Simulation summary

Task: estimate the DFT (PBE) result for antiperovskite Fe3RhN (space group Pm-3m).
Answer: magnetic moment 1.75 μB/atom
In the lab, it shows a saturation moment per atom of 1.66 μB (powder, saturation magnetisation).

Task: estimate the hybrid DFT (HSE06) result for LiCu2PS4 (space group I-42m).
Answer: magnetic moment 0.00 μB/atom

Task: estimate the DFT (r2SCAN) result for tetragonal NaSiBS₄ (space group I-4).
Answer: magnetic moment 0.00 μB/atom

Q: What does r2SCAN+rVV10 give for Ni2Mn3V3O12 (space group P1)?
A: The magnetic moment is 0.00 μB/atom.

Q: What does hybrid DFT (HSE06) give for monoclinic CaMg₄O₅ (space group C2/m)?
A: The magnetic moment is 0.00 μB/atom.

Q: What does DFT (PBE) give for ThTe (space group Pm-3m)?
A: The magnetic moment is 0.00 μB/atom.

Task: estimate the r2SCAN+rVV10 result for rhombohedral CrVS₃ (space group R3c).
Answer: magnetic moment 1.00 μB/atom

Q: What does DFT (PBE) give for Cs4KGdTe4 (space group I222)?
A: The magnetic moment is 0.70 μB/atom.

Q: What does DFT (PBE) give for tetragonal GeO₂ (space group I-4m2)?
A: The magnetic moment is 0.00 μB/atom.

Q: What does hybrid DFT (HSE06) give for orthorhombic BPS₄ (space group I222)?
A: The magnetic moment is 0.00 μB/atom.

Task: estimate the DFT (r2SCAN) result for Rb2Te (space group P63/mmc).
Answer: magnetic moment 0.00 μB/atom

Q: What does hybrid DFT (HSE06) give for alpha-GaAsO₄?
A: The magnetic moment is 0.00 μB/atom.

Task: estimate the DFT (r2SCAN) result for NaGdCu2F8 (space group I422) (remark: the magnetic order is undecided).
Answer: magnetic moment 0.42 μB/atom

Q: What does PBE0 give for Li4SiO4 (space group P-43n)?
A: The magnetic moment is 0.00 μB/atom.

Q: What does DFT (PBE) give for cubic ScCu₄In (space group F-43m)?
A: The magnetic moment is 0.00 μB/atom.

Task: estimate the DFT (r2SCAN) result for VMnBe4 (space group P-3m1).
Answer: magnetic moment 0.00 μB/atom

Q: What does r2SCAN+D4 give for rhombohedral LuAc₃Te₆ (space group R-3c)?
A: The magnetic moment is 0.00 μB/atom.

Task: estimate the DFT (r2SCAN) result for rhombohedral LaMnO₃.
Answer: magnetic moment 0.80 μB/atom

Task: estimate the r2SCAN+U result for Na3Fe5Mo2O10 (space group P-1).
Answer: magnetic moment 0.00 μB/atom

Q: What does hybrid DFT (HSE06) give for SrCaAg2P2 (space group P63/mmc)?
A: The magnetic moment is 0.00 μB/atom.

Task: estimate the DFT (r2SCAN) result for B33 HfPt (space group Cmcm).
Answer: magnetic moment 0.00 μB/atom

Q: What does DFT (PBE) give for cubic CoOsO₄ (space group F-43m)?
A: The magnetic moment is 0.17 μB/atom.

Task: estimate the DFT (r2SCAN) result for monoclinic CoNi₅Pt (space group Cm).
Answer: magnetic moment 0.86 μB/atom

Q: What does r2SCAN+rVV10 give for NaLa2TaO6 (space group P21/c)?
A: The magnetic moment is 0.00 μB/atom.